Simulation summary

| crystal | space group | case | measured | functional | remark | result |
|---|---|---|---|---|---|---|
| ReNiSn | F-43m | - | - | PET-OMat-S (machine-learned potential) | - | longitudinal speed of sound in a polycrystal 4.188 km/s; transverse speed of sound in a polycrystal 1.892 km/s; elastic Debye temperature 245.8 K |
| tetragonal Ba₂CoAuN | P4/mmm, #123 | - | - | vdW-DF-cx | - | density of states within about 0.2 eV of the Fermi level 0.475 states/eV per atom |
| NaScS2 | R-3m | -3% uniaxial strain along [11-20] | - | DD-r2SCANH | - | calculated smallest direct gap 3.752 eV |
| Ta3Pb3C4Ge2 | Pmm2 | - | - | PET-OMAD-S (machine-learned potential) | without LO-TO splitting | highest zone-center phonon 646 cm-1 |
| monoclinic AgAuBr₄ | C2/m, #12 | - | - | r2SCAN+D3(BJ) | doubtful: the gap is so narrow that the bands may be inverted | electron effective mass 0.71 m_e |
| monoclinic Ti₂SnPtS₈ | P2/m, #10 | biaxially strained by -1% in the (001) plane | - | r2SCAN+D3(BJ) | - | longest distance from Sn to its first shell of neighbours 2.557 Å; strain normal to the (001) plane 0.861 % |
| hexagonal LiCa₂AgP₂ | P6̄m2, #187 | - | - | LC-ωPBE | - | volume 19.8 Å³/atom |
| Au2CdSiS3Se | Cm | - | - | DFT-PBEsol | - | hole mass (harmonic mean over directions) 0.414 m_e; shear modulus (Hill average) 15.14 GPa; Young's modulus (Hill average) 41.15 GPa; median energy of the optical transitions 4.141 eV; Poisson's ratio (Hill average) 0.359 |
| U2Zr | P6/mmm | - | - | WC | - | density of states within about 0.2 eV of the Fermi level 2.096 states/eV per atom; mean Fermi velocity 1.956 10⁵ m/s |
| monoclinic Pt₂F₅ | C2/c, #15 | - | - | BEEF-vdW | doubtful: it includes the strain energy of another functional's geometry | formation energy -0.98 eV/atom |
| hexagonal Sc₅Ge₃ | P6₃/mcm, #193 | ε_[11̄00] = +0.8%, uniaxial | - | DFT-PBEsol | - | volume 19.6 Å³/atom |
| monoclinic In₂Al₂BP₅ | Cm, #8 | biaxially strained by -2.4% in the (010) plane | - | DFT-HSE06 | - | volume 19.6 Å³/atom |
| monoclinic KFeSe₂ | C2/c, #15 | biaxially strained by +1.5% in the (001) plane | unstrained KFeSe2 (C2/c): ordered moment = 3 μB (for Fe, give or take 0.2) | AM05 | - | largest spin moment on one atom 2.975 μB |
| CaLaMg4Cu4 | P-1 | - | - | PET-OMat-S (machine-learned potential) | without LO-TO splitting | highest zone-center phonon 244 cm-1 |
| trigonal ZrPd₂O₆ | P3̄1m, #162 | - | - | DFT-HSE06 | - | calculated band gap 2.89 eV |
| trigonal MgLaCo₂Sb₂ | P3̄m1, #164 | - | - | WC | - | volume 19.7 Å³/atom |
| orthorhombic Ga₄BPAs₄ | Imm2, #44 | biaxially strained by +2% in the (100) plane | - | PBE0 | - | calculated smallest direct gap 1.639 eV |
| C5H6N2O5 | P-1 | at 2 GPa | C5H6N2O5 (P-1): a = 5.899, b = 6.929, c = 9.592 Å (single crystal, 298 K, single-crystal X-ray diffraction, on the paper's own axes) | rVV10 | - | lattice constant a 5.705 Å; lattice constant b 6.369 Å; lattice constant c 9.062 Å; density 1.940 g/cm³; mean distance to the nearest neighbour 1.125 Å; shortest distance from N to its first shell of neighbours 1.043 Å |
| Co2NiPt2 | R3m | - | - | EAM (force field) | doubtful: the cell is unstable against strain in DFT | elastic constant C44 45.73 GPa; Poisson's ratio (Hill average) 0.398; longitudinal speed of sound in a polycrystal 4.477 km/s; transverse speed of sound in a polycrystal 1.842 km/s; elastic Debye temperature 271.3 K |
| cubic NbRh₂ | Fd3̄m, #227 | - | - | PET-OMat-S (machine-learned potential) | - | bulk modulus 226 GPa |
| Cu3AsSe4 | I-42m | - | a = 5.57, c = 10.957 Å (tetragonal, sphalerite-like), density = 5.61 g/cm³ | DFT-r2SCAN | - | lattice constant a 5.567 Å; lattice constant c 11.05 Å; density 5.636 g/cm³; mean distance to the nearest neighbour 2.393 Å; shortest distance from Se to its first shell of neighbours 2.381 Å; longest distance from Se to its first shell of neighbours 2.454 Å |
| tetragonal La₃SnN₂ | I4/mmm, #139 | P = 3 GPa | - | BEEF-vdW | - | volume 24.0 Å³/atom |
| orthorhombic In₃Al₂P₃Sb₂ | Imm2, #44 | - | - | DFT-r2SCAN | - | median energy of the optical transitions 4.152 eV |
| orthorhombic Hf₃Cr₂In₃ | Immm, #71 | FM state | - | DFT-r2SCAN | doubtful: it includes the strain energy of another functional's geometry | formation energy 0.00 eV/atom |
| rhombohedral HgCdSTe | R3m, #160 | - | - | SevenNet-0 (machine-learned potential) | - | elastic constant C44 7.77 GPa; Poisson's ratio (Hill average) 0.387; longitudinal speed of sound in a polycrystal 2.837 km/s; transverse speed of sound in a polycrystal 1.219 km/s; elastic Debye temperature 129.7 K |
| Ba2CaSeO6 | Fm-3m | - | - | PBEsol+D3(BJ) | - | volume 13.3 Å³/atom |
| B2 stannous telluride | - | - | SnTe (phase not stated): band gap = 0.3 eV (8e+20 carriers per cm³, 4.2 K, p-type, tunnelling) | DFT-HSE06 | - | calculated band gap 0.00 eV |
| tetragonal K₂NbBr₂I₄ | I4/mmm, #139 | - | - | vdW-DF3-opt2 | - | formation energy -1.33 eV/atom |
| monoclinic SbSeCl | P2₁/m, #11 | - | - | HSE06+D3(BJ) | - | calculated band gap 1.39 eV |
| FeCo2Ir2ZnGa2 | Imma | - | - | DFT-HSE06 | - | magnetic moment 0.75 μB/atom |
| tetragonal La₂RhIn₄Ge₂ | I4/mmm, #139 | fixed La₂RhAl₄Ge₂ cell | - | DFT-PBEsol | - | density of states within about 0.2 eV of the Fermi level 0.394 states/eV per atom |
| Na2BrI | - | sheet | - | DFT-PBEsol | doubtful | electron affinity 2.11 eV |